AM05 gives Ga2AlAs3 (I-4m2, No. 119) a volume of 23 Å³ per atom.
r²SCAN gives rock-salt tin antimonide (Fm-3m, No. 225) a volume of 29 Å³ per atom. In the lab, SnSb (Fm-3m) shows a volume of 28.79 Å³/atom (diffraction).
GGA-PBE gives Sc3Al2GaN6 (R3, No. 146) a volume of 13 Å³ per atom.
r²SCAN predicts that ordered Hf0.5Ti0.5N (P4/mmm, No. 123) (-0.8% [110] uniaxial strain) has a volume of 11 Å³ per atom.
LDA gives PtNiSi (F-43m, No. 216) a volume of 14 Å³ per atom.
rigid-ion Morse (force field) predicts that TiSiO4 (I-4) has a volume of 20 Å³ per atom.
r2SCAN+D4 predicts that L12-ordered Au3Cu (-1% [001] uniaxial strain) has a volume of 16 Å³ per atom. In experiments on unstrained Au3Cu (Pm-3m), the volume is 15.76 Å³/atom (diffraction).
WC gives bct tin (I4/mmm, No. 139) a volume of 26 Å³ per atom. Measurements on it find a volume of 29.51 Å³/atom (diffraction).
PBE+D3(BJ) predicts that 2H-lead iodide (P-3m1, No. 164) (-1.5% biaxial strain parallel to (0001)) has a volume of 41 Å³ per atom. When unstrained PbI2 (P-3m1) is measured, the volume is 41.79 Å³/atom (diffraction).
PET-OMAD-S (machine-learned potential) predicts that Li2TaVO6 (R-3) has a volume of 10 Å³ per atom.
PET-OMAD-S (machine-learned potential) gives rutile WO2 (P42/mnm) (+2.4% biaxial strain in the (001) plane) a volume of 11 Å³ per atom. As measured, unstrained WO2 (P21/c) has a volume of 11.09 Å³/atom (diffraction).
r²SCAN gives ordered Ge0.5Si0.5O2 (Fmmm, No. 69) a volume of 19 Å³ per atom.